First-principles data

PtTi3 (space group Pm-3n) (+1.5% [001]/[110] shear strain) was studied in EAM (force field) (remark: without LO-TO splitting), where its highest optical phonon frequency at Γ equals 419 1/cm.
Within r2SCAN, PdNiCl6 (space group R-3) (remark: not the ground state; without LO-TO splitting) is found to have a highest optical phonon frequency at Γ of 313 1/cm.
Within PET-OMat-S+D3(BJ) (machine-learned potential), ZrSiC2 (space group P3m1) (7.5 GPa) (remark: without LO-TO splitting) is found to have a highest optical phonon frequency at Γ of 820 1/cm.
CuNa2SbS4 (space group I-42m) was studied in r2SCAN (remark: without LO-TO splitting), where its highest optical phonon frequency at Γ equals 348 1/cm.
AlZnCuY (space group R3m) was studied in PET-MAD-S 1.6 (machine-learned potential) (remark: without LO-TO splitting), where its highest optical phonon frequency at Γ equals 333 1/cm.
ordered Sn0.1Ge0.9 (space group I-4m2) was studied in GFN1-xTB (tight binding) (remark: without LO-TO splitting), where its highest optical phonon frequency at Γ equals 235 1/cm.
AlWNbTi (space group P4mm) (2.5 GPa) was studied in r2SCAN (remark: without LO-TO splitting), where its highest optical phonon frequency at Γ equals 320 1/cm.
Within MACE-MPA-0 (machine-learned potential), Ga2In2S5Se (space group C2) (under uniaxial strain of -3% in the [100] direction) (remark: without LO-TO splitting) is found to have a highest optical phonon frequency at Γ of 325 1/cm.
Within SevenNet-0 (machine-learned potential), AlGa2ScN4 (space group Pmm2) (remark: without LO-TO splitting) is found to have a highest optical phonon frequency at Γ of 690 1/cm.
Within HSE06, AuAlSrS3 (space group Cmcm) (remark: without LO-TO splitting) is found to have a highest optical phonon frequency at Γ of 407 1/cm.
Within PET-MAD-S 1.6 (machine-learned potential), MoV5Si2 (space group P-4m2) (remark: without LO-TO splitting) is found to have a highest optical phonon frequency at Γ of 379 1/cm.
Sc2S2Se (space group Immm) was studied in rev-vdW-DF2 (remark: without LO-TO splitting), where its highest optical phonon frequency at Γ equals 330 1/cm.
Within r2SCAN, LaTe2 (space group C2/m) (remark: without LO-TO splitting) is found to have a highest optical phonon frequency at Γ of 152 1/cm.
TlBaO6I (space group P312) was studied in SevenNet-0 (machine-learned potential) (remark: without LO-TO splitting), where its highest optical phonon frequency at Γ equals 631 1/cm.
Within r2SCAN+rVV10, Ge3TeSe8 (space group R-3m) (in the unit cell of Sn3TeSe8) (remark: without LO-TO splitting) is found to have a highest optical phonon frequency at Γ of 257 1/cm.
galena (PbS) (space group Fm-3m) (under uniaxial strain of -1.5% in the [110] direction) was studied in LDA (remark: without LO-TO splitting), where its highest optical phonon frequency at Γ equals 103 1/cm. In the lab, unstrained PbS (Fm-3m) shows a highest zone-centre phonon of 65 cm⁻¹ (at 300 K).